Calculated properties

crystal & symmetry & case & measured & theory & remark & result \\
\hline
HfMoSn2S8 & C2/m, no. 12 & at 1 GPa & - & HSE03 & - & computed electronic band gap 0.00 eV \\
IrCuIn4 & P4/mmm & - & - & HSE06 & - & lowest q = 0 optical phonon frequency ν_opt (minus sign if imaginary) 77.05 cm^-1 \\
CrB3 & R-3m, no. 166 & - & - & PET-OMAD-S (machine-learned potential) & - & C44 231.2 GPa; VRH Poisson's ratio 0.241; longitudinal sound velocity vl (polycrystalline) 10.25 km/s; polycrystalline transverse sound velocity 5.987 km/s; θD from the mean sound velocity 1000 K \\
1T-PdSe2 & P-3m1 & at 10 GPa & PdSe2 (Pbca) at ambient pressure: volume 21.20 Å³/atom (diffraction) & HSE06 & - & volume 17.7 Å3/atom \\
CsKPtC2 & P3m1, no. 156 & - & - & PET-OMat-S (machine-learned potential) & - & volume 27.7 Å3/atom \\
Sr2TeH2 & I4/mmm & - & - & PBEsol & doubtful & CBM effective mass 0.37 m_0 \\
Y3PS2 & P-3m1, no. 164 & - & - & MS2 & - & formation energy from the elements -2.07 eV atom⁻¹ \\
Ir3In2Al & P4/mmm, no. 123 & +3.6% biaxial strain in the (001) plane, other dimensions held & - & PET-OMat-S (machine-learned potential) & - & lowest q = 0 optical phonon frequency ν_opt (minus sign if imaginary) 39.89 cm^-1 \\